First-principles data

RuScCa2O6 (C2/m) (on the lattice of Sr2ScRuO6) was studied in HSE06, where its maximum local spin moment equals 2.210 Bohr magnetons.

Within SCAN, Fe2P2O7 (P21/c) is found to have a maximum local spin moment of 3.679 Bohr magnetons.

Within HSE06+D3(BJ), GeTiSe3 (R-3) (at 1.5 GPa) (remark: doubtful: a missing or small moment may come from starting with too little spin, or none) is found to have a maximum local spin moment of 0.002 Bohr magnetons.

Within PBEsol+SOC, a 2D form of plutonium trichloride (PuCl3) is found to have a maximum local spin moment of 4.649 Bohr magnetons and a maximum absolute local orbital moment of 3.309 Bohr magnetons.

SrCuF4 (I4/mcm) was studied in r2SCAN, where its maximum local spin moment equals 0.753 Bohr magnetons.

Within WC, PtU (Cmcm) (+2.4% biaxial strain in the (001) plane) (remark: doubtful: a label or description may not fit the structure that was computed) is found to have a maximum local spin moment of 0.887 Bohr magnetons.

Mn3LiO6 (C2/m) was studied in PBEsol (remark: doubtful: two programs disagree under PBEsol), where its maximum local spin moment equals 3.582 Bohr magnetons.

Within HSE06, iron thiogallate (FeGa2S4) (P-3m1) (spins ferromagnetic) is found to have a maximum local spin moment of 3.553 Bohr magnetons.

GaCrCo2O6 (R3) (-1.6% biaxial strain in the (0001) plane) was studied in PBEsol+SOC, where its maximum local spin moment equals 2.503 Bohr magnetons and its maximum absolute local orbital moment equals 0.027 Bohr magnetons.

Within r2SCAN, SrBiFeNbO6 (R3) is found to have a maximum local spin moment of 3.545 Bohr magnetons.

Within vdW-DF-C09, Cu3Ag2Ru (P3m1) (+2.4% biaxial strain in the (0001) plane) (remark: doubtful) is found to have a maximum local spin moment of 0.554 Bohr magnetons.

Within PBEsol+SOC, CoPb2TeO6 (R-3) (+3.6% uniaxial strain along [0001]) is found to have a maximum local spin moment of 2.573 Bohr magnetons and a maximum absolute local orbital moment of 0.205 Bohr magnetons. Experiment gives CoPb2TeO6 (P21/c) an ordered moment of 2.43 μB (for Co, at 5 K, by neutron diffraction, on a powder).